Formula  Symmetry  Case  observed  Theory  Result
PdCoSr  P-3m1  -  -  r2SCAN  formation energy from the elements -0.06 eV per atom
rutile HfO2  P42/mnm  -  HfO2 (P21/c): volume 11.53 Å³/atom (diffraction); HfO2 (phase not stated): formation enthalpy -1113.7 kJ/mol, or -3.8476 eV/atom  the learned potential PET-MAD, at its own relaxed structure and not DFT's  MLIP-relaxed volume 12.53 Å³ per atom; MLIP formation energy (MLIP-relaxed structures) -3.768 eV per atom; energy relative to competing phases from a machine-learning potential at its own optimized geometries 42 meV atom⁻¹
SnSb2O7  C2221  -  -  r²SCAN+rVV10  volume per atom 11.6 Å³ per atom
Pd4AgNa7Te7Se  Cm  -  -  r²SCAN+rVV10  bulk modulus K 33 GPa
TcWSi  Pnma  -  -  r2SCAN  theoretical Eg 0.00 eV
(0001)-oriented Mo3VMgN6 surface  P6_322  -  -  PBEsol  workfunction 3.18 eV
Ba2MgIrO6  Fm-3m  -  -  r2SCAN  formation energy from the elements -2.31 eV per atom
WVSi2  Pmn2_1  -  -  PBEsol  net magnetization 0.00 μ_B/atom
(110)-oriented Cr4ScCuS8 surface  F-43m  -  -  r2SCAN  specific surface energy 0.83 J/m²
(112)-oriented Cd5CuPd6 surface  Immm  -  -  r2SCAN  workfunction 4.28 eV
NiTi  Cc  -  NiTi (B2, Pm-3m): bulk modulus 140 GPa  r2SCAN  bulk modulus K 155 GPa
Zr2BaF10  C2/c  -  -  HSE06  theoretical Eg 8.30 eV
WTaC2  R-3m  -  -  r2SCAN  bulk modulus K 362 GPa
CoTeO4  I4_1md  -  -  r²SCAN+U  bulk modulus K 172 GPa
Sc3CuO6  R-3  -  -  r2SCAN  formation energy from the elements -3.01 eV per atom
MgAu2S2  Pna21  -  -  r²SCAN+rVV10  formation energy from the elements -0.65 eV per atom
Sn2InI5  I4/mcm  -  -  HSEsol  theoretical min. direct gap 1.90 eV; ρ 5.79 g cm⁻³; energy relative to competing phases 12 meV atom⁻¹
W2TiCoS6  P-62m  -  -  r²SCAN+rVV10  net magnetization 0.29 μ_B/atom
LaGeP2  P4/mbm  -  -  r²SCAN+rVV10  ρ 5.49 g cm⁻³; energy relative to competing phases 351 meV atom⁻¹; cohesive energy per atom 4.46 eV per atom; total density of states (TDOS) at EF 0.52 per eV per atom
Ca4P2Se  Pnma  -  -  r2SCAN  volume per atom 27.3 Å³ per atom
VO2(M1)  P2_1/c  -  volume 9.84 Å³/atom (diffraction)  r²SCAN+U+rVV10  volume per atom 9.8 Å³ per atom
Ag5SbPON  P-1  -  -  r²SCAN+rVV10  volume per atom 16.7 Å³ per atom
FeCu3La4O12  R-3  -  -  r²SCAN+U  largest site-resolved magnetic moment 3.72 μB; μ0M 0.15 T; energy change from FM to the most stable non-FM ordering -216 meV per magnetic atom
PtY2O5  P3m1  -  -  r2SCAN  ρ 7.27 g cm⁻³; energy relative to competing phases 129 meV atom⁻¹; cohesive energy per atom 6.14 eV per atom
CuSi2  P-3m1  -  -  r2SCAN  net magnetization 0.00 μ_B/atom
Cu3SrO4  Pm-3n  -  -  r²SCAN+U  shear modulus G 79 GPa; Young's modulus E 202 GPa
Ca4GeSi4O14·5H2O  P1  -  -  HSE06  theoretical Eg 5.81 eV
VFeO4  Pc  -  VFeO4 (P2/c): bulk modulus 174 GPa (high-pressure powder XRD)  r²SCAN+U  bulk modulus K 121 GPa
Ti2BaO4  P2_1/m  -  -  r²SCAN+U  volume per atom 14.5 Å³ per atom
(01-12)-oriented Re3Si surface  R-3c  -  -  PBEsol  specific surface energy 2.63 J/m²
K3SmSb2  P-3m1  no spin  -  r²SCAN+rVV10  ρ 4.26 g cm⁻³
Fe2Mn5S8  Aea2  -  -  r2SCAN  ρ 3.34 g cm⁻³; energy relative to competing phases 32 meV atom⁻¹; cohesive energy per atom 4.17 eV per atom